Calculated properties

Calculations on TeSeBr [P-1] with r2SCAN+rVV10 yield a density of 5.08 g/cm³, an energy above competing phases of 23 meV/atom and a cohesive energy of 2.38 eV/atom.

Calculations on LaGaO3 [Pm-3m] with HSE yield a theoretical least direct gap of 5.00 eV, a density of 7.34 g/cm³ and an energy above competing phases of 65 meV/atom. Experimentally, LaGaO3 (Pnma) has a band gap of 4.4 eV. Experimentally, LaGaO3 (perovskite, Pnma) has a density of 7.208 g/cm³ (from unit-cell volume).

Calculations on Sr₂Cu₆As₅ [I4/mmm] with r²SCAN yield an energy of formation of -0.5 eV per atom.

Calculations on face-centered cubic cobalt with Meep, on r2SCAN yield a wire-grid extinction ratio at 248 nm of 16.2 dB and a wire-grid transmittance at 248 nm of 45 %.

With r2SCAN with independent particles and HSE06's gap, we obtain for Cu₂CdO₄ [I4₁/a] a spread of the onset of absorption between polarisations of 0.01 eV, an electronic permittivity by independent particles of 7.82, a limiting solar efficiency of a film 500 nm thick of 20.4 % and an absorption coefficient at 589 nm of 3.09 per μm.

With HSE, we obtain for CaYO2(O2) [Cm] a theoretical least direct gap of 2.30 eV.

With r2SCAN, harmonic, we obtain for Sr₂CaPd [Pnma] a lowest optical phonon at Γ (negative if imaginary) by r2SCAN of 26 cm⁻¹, a highest phonon at Γ without the LO shift by r2SCAN of 177 cm⁻¹, a lowest phonon among the waves that double the cell (negative if imaginary) by r2SCAN of 22 cm⁻¹, a most imaginary phonon (negative, or 0 if there is none) by r2SCAN of 0 cm⁻¹, a top of the phonon spectrum by r2SCAN of 179 cm⁻¹ and a mean phonon frequency by r2SCAN of 92 cm⁻¹.

Calculations on the (211) SrLa₂Se₄ surface [I-42d] with r2SCAN+rVV10 yield a surface energy of 0.8 J/m².

Calculations on the (20-21) surface of Ti3AlC2 [P63/mmc] with r2SCAN+rVV10 yield a surface energy of 2.5 J/m².

With r2SCAN+rVV10, we obtain for KZnAs [P-6m2] a density of 3.84 g/cm³, an energy above competing phases of 10 meV/atom and a cohesive energy of 2.47 eV/atom.

With r²SCAN, we obtain for Li₅CuAl₂ [R-3m] an energy of formation of -0.1 eV per atom.

Calculations on Ga4AsP3 [P-43m] with r²SCAN yield a mean linear thermal expansion at 300 K in the full quasi-harmonic approximation by r2SCAN of 5.7 10⁻⁶/K and a share of the positive part of the expansion at 300 K that modes with a negative Grüneisen parameter cancel, by r2SCAN of 5 %.

Calculations on TiGeO4 [I41md] with r²SCAN yield an electronic permittivity by r2SCAN of 5.57.

With Eliashberg theory (on r2SCAN's linear response, with PBEsol's spin-orbit correction), we obtain for Pb3Sb8 [R-3m] a Sommerfeld coefficient γ in r2SCAN, with any correction for spin-orbit coupling of 5.94 mJ/(mol K²), a superconducting temperature by anisotropic Eliashberg theory in r2SCAN, with any correction for spin-orbit coupling of 0.0 K, an electron-phonon coupling λ of 0.33, a superconducting temperature by isotropic Eliashberg theory of 0.0 K, a product of λ and the phonons' mean square energy in r2SCAN, with any correction for spin-orbit coupling of 30 meV² and a logarithmic mean energy of the phonons that couple in r2SCAN, with any correction for spin-orbit coupling of 6.9 meV.

With HSE, we obtain for BiZn₂VO₆ [P-1] a theoretical least direct gap of 4.08 eV. In the lab, BiZn2VO6 (P-1) shows a band gap of 2.4 eV (powder, diffuse reflectance).

Calculations on Sc2CoCuSn2 [Pmc21] with r2SCAN+rVV10 yield a shear modulus of 47 GPa and a Young's modulus of 120 GPa.